TaSnS₄ in C2/m was studied in rev-vdW-DF2, where its cell volume per atom equals 22.1 Å^3/atom.
ordered RhAl₁.₅In₁.₅ in Pmc2₁ was studied in PET-OMat-S (machine-learned potential), where its cell volume per atom equals 18.8 Å^3/atom.
When HoCu2In (Fm-3m) is measured, the volume is 17.77 Å³/atom (diffraction). Heusler HoCu₂In was studied in DFT-PBEsol, where its cell volume per atom equals 17.5 Å^3/atom.
Within DFT-PBEsol, MnCo2Zn in Fm-3m is found to have a cell volume per atom of 11.0 Å^3/atom.
Ti₅SeS₃ in Cm was studied in PET-OMAD-S (machine-learned potential), where its cell volume per atom equals 16.3 Å^3/atom.
Pt₃Ag₂ in R-3m was studied in EAM (force field), where its cell volume per atom equals 15.3 Å^3/atom.
Within DFT (LDA), Sr₄CaZn in P4/mmm is found to have a cell volume per atom of 37.7 Å^3/atom.
Within PET-OMat-S (machine-learned potential), ReFeP in Pnma is found to have a cell volume per atom of 11.9 Å^3/atom.
InGa₃N₂Sb₂ in R3m was studied in r2SCAN+D4, where its cell volume per atom equals 20.3 Å^3/atom.
Ni₃Al₂AgCu₉ in Cm was studied in PET-OMat-S (machine-learned potential), where its cell volume per atom equals 12.4 Å^3/atom.
MgPb₂Sn₂S₅ in R3m was studied in MACE-MPA-0 (machine-learned potential), where its cell volume per atom equals 24.5 Å^3/atom.
Experiment gives Ti2N (P42/mnm) a volume of 12.37 Å³/atom (diffraction). epsilon-Ti₂N was studied in PET-OMAD-S (machine-learned potential), where its cell volume per atom equals 12.0 Å^3/atom.
Hf₃NbCo₂ in P4/mmm was studied in DFT-PBEsol, where its cell volume per atom equals 16.4 Å^3/atom.
In the lab, BaRuO3 (R-3m) shows a volume of 13.78 Å³/atom (diffraction). BaRuO₃ in Imma was studied in DFT-PBEsol, where its cell volume per atom equals 12.6 Å^3/atom.
KNa2YCl6 in R3 was studied in DFT-r2SCAN, where its cell volume per atom equals 27.9 Å^3/atom.
Si₄CGe₃ in Pmm2 was studied in DFT-PBEsol, where its cell volume per atom equals 18.1 Å^3/atom.